First-principles data

DFT-PBEsol gives Sc2ZrGaN [P4/mmm] a mean atomic volume of 16.5 Å^3/atom.

r2SCAN+rVV10 predicts that AlFe6Ge [P4/mmm, #123] has a mean atomic volume of 12.0 Å^3/atom.

DFT-PBEsol predicts that CsLiTe [P-6m2] has a mean atomic volume of 36.0 Å^3/atom.

Measurements on CdO (Fm-3m) find a volume of 12.95 Å³/atom (diffraction). DFT-PBEsol gives CdO [P6_3/m, #176] a mean atomic volume of 19.7 Å^3/atom.

WC predicts that Ge3PbSi3Sn [Pm, #6] ((001)-plane biaxial strain: -1.6%) has a mean atomic volume of 24.4 Å^3/atom.

GFN1-xTB (tight binding) gives AsGa3P2 [P3m1, #156] ((0001)-plane biaxial strain: -2.25%) a mean atomic volume of 22.2 Å^3/atom.

HSE06+D3 gives FI2Y [P6_3/mmc, #194] ((11-20)-plane biaxial strain: -3%) a mean atomic volume of 27.4 Å^3/atom.

DFT (r2SCAN) gives Ge2NbTi2Zr [I4mm, #107] a mean atomic volume of 17.2 Å^3/atom.

WC predicts that BeZn3Te4 [I-42m] (-1% biaxial strain in the (001) plane) has a mean atomic volume of 26.0 Å^3/atom.

PET-MAD-S 1.6 (machine-learned potential) predicts that F6HgNaRb2 [Fm-3m, #225] has a mean atomic volume of 16.9 Å^3/atom.

DFT (LDA) predicts that ordered In0.5Al0.5As0.25Sb0.75 [P-4m2, #115] has a mean atomic volume of 29.8 Å^3/atom.

DFT-PBEsol predicts that ordered In0.25Ga0.25Al0.5N [Pmm2, #25] has a mean atomic volume of 11.8 Å^3/atom.